DFT results

monoclinic PtVMoTe<sub>6</sub> (Cm, #8); MS2; calculated E<sub>g</sub>: 0.00 eV
double perovskite Ba2YSbO6 (Fm-3m), +6.75% shear strain between [110] and [001]; vdW-DF3-opt1; calculated E<sub>g</sub>: 3.90 eV
tetragonal UPt<sub>2</sub>In (I4/mmm, #139), (001) in-plane biaxial strain of +1%; HSE06; calculated E<sub>g</sub>: 0.00 eV
rhombohedral Pb<sub>3</sub>Cd<sub>2</sub>S<sub>3</sub>Te<sub>2</sub> (R3m, #160), uniaxially strained by -1.5% along [1-100]; HSE06; calculated E<sub>g</sub>: 1.03 eV
Bi2WO6 (C2/m); mBJ; calculated E<sub>g</sub>: 2.69 eV
orthorhombic Ti<sub>3</sub>Ga<sub>4</sub> (Immm, #71), uniaxially strained by +2% along [100]; vdW-DF2; calculated E<sub>g</sub>: 0.00 eV
Zr2V4TaMoGe4 (I4mm); HSE06; calculated E<sub>g</sub>: 0.00 eV
Ruddlesden-Popper Ba2ZrO4 (I4/mmm), +2% uniaxial strain along [001]; HSE06; calculated E<sub>g</sub>: 4.72 eV
rock-salt USb; r2SCAN-L; calculated E<sub>g</sub>: 0.00 eV [observed: band gap = 0 eV (NaCl type, metallic, no gap)]
ZnS (P63/mmc); PBEsol; calculated E<sub>g</sub>: 1.13 eV [observed: ZnS (phase not stated): band gap = 3.54 eV (300 K, direct)]
LaZn4 (Cmcm), +1.8% shear strain between [001] and [100]; SCAN+rVV10; calculated E<sub>g</sub>: 0.00 eV
orthorhombic ZrTiO<sub>4</sub> (Pmmm, #47); PBE0; calculated E<sub>g</sub>: 4.16 eV [observed: ZrTiO4 (alloy, Pbcn): band gap = 3.65 eV (diffuse reflectance at room temperature)]
tetragonal WRu<sub>3</sub>CoSi<sub>5</sub> (P4mm, #99), (001) in-plane biaxial strain of +1.2%; r²SCAN; calculated E<sub>g</sub>: 0.00 eV
orthorhombic AlGaNAs (Pmm2, #25); LDA; calculated E<sub>g</sub>: 0.00 eV
MnNi5Ga6 (Immm); HSE03 (remark: not the ground state); calculated E<sub>g</sub>: 0.00 eV
monoclinic Cu<sub>4</sub>TiPbS<sub>4</sub>Se<sub>2</sub> (Cm, #8); r²SCAN; calculated E<sub>g</sub>: 0.00 eV
tetragonal TaTi<sub>5</sub>Pt<sub>2</sub> (P-4m2, #115); HSE06; calculated E<sub>g</sub>: 0.00 eV
triclinic Mg<sub>3</sub>HgZn<sub>2</sub>S<sub>6</sub> (P1, #1), Cm-ordered, unlike-pair fraction 40%; PBEsol; calculated E<sub>g</sub>: 1.76 eV
orthorhombic TiSb<sub>4</sub> (Ibam, #72); HSE06+D3(BJ); calculated E<sub>g</sub>: 0.00 eV
cubic Ba<sub>3</sub>ScO (Pm-3m, #221); MN12-SX; calculated E<sub>g</sub>: 0.00 eV
monoclinic C<sub>5</sub>H<sub>5</sub>ClISb (P2<sub>1</sub>/m, #11); HSE06+D3(BJ); calculated E<sub>g</sub>: 2.00 eV
beta′-TaRu; HSEsol; calculated E<sub>g</sub>: 0.00 eV
beta-CoGa, uniaxially strained by +2.4% along [001]; HISS; calculated E<sub>g</sub>: 0.00 eV
trigonal Hf<sub>3</sub>RuCo<sub>2</sub> (P-3m1, #164); r²SCAN; calculated E<sub>g</sub>: 0.00 eV